Computed values

HSE gives iron(II) selenate (Cmcm) (remark: not the ground state) a maximum spin magnetic moment on a single atom of 1.873 μ_B.
GGA-PBE gives FeCaSi (P63/mmc) a maximum spin magnetic moment on a single atom of 1.270 μ_B.
PBE+D3(BJ) gives CuSnO2 (Imma) (on the lattice of CdSnO2) a maximum spin magnetic moment on a single atom of 0.535 μ_B.
PBE+D3(BJ) gives nickel phosphorus trisulfide (C2/m) (-0.5% isotropic strain within the (001) plane) a maximum spin magnetic moment on a single atom of 1.073 μ_B, a strain energy of 0.592 meV/atom and a mean in-plane stress (negative in compression) of -0.950 GPa. When unstrained NiPS3 (monoclinic layered honeycomb, C2/m) is measured, the ordered moment is 1.05 μB (for Ni, quoted from earlier experiment).
PBE+U gives V2CaSrO6 (Cmcm) a maximum spin magnetic moment on a single atom of 0.950 μ_B.
GGA-PBEsol gives an ultrathin sheet of nickel(II) bromide (uniaxial strain of +2% in the sheet plane, transverse to the shortest primitive vector) a maximum spin magnetic moment on a single atom of 1.336 μ_B, a strain energy of 2.079 meV/atom and a uniaxial stress (tension positive) of 0.941 N/m.
r²SCAN gives lithium manganese silicate (Fmm2) (+1% isotropic strain within the (100) plane) a maximum spin magnetic moment on a single atom of 4.351 μ_B.
PW91 predicts that Eu3GaO (Pm-3m) has a maximum spin magnetic moment on a single atom of 7.228 μ_B.
GGA-PBE gives CrZrRuN3 (I4mm) (lattice fixed to that of HfZrCrN3) (remark: doubtful: differences from other cells or methods may come from unequal k-meshes, smearings or other settings) a maximum spin magnetic moment on a single atom of 2.298 μ_B.
r²SCAN gives Cs3CrGe2O7 (C2/c) a maximum spin magnetic moment on a single atom of 2.820 μ_B.
HSEsol predicts that VIrS4 (P21/c) (at 5 GPa) has a maximum spin magnetic moment on a single atom of 2.106 μ_B.
SCAN gives clinopyroxene TiNaSi2O6 a maximum spin magnetic moment on a single atom of 0.859 μ_B.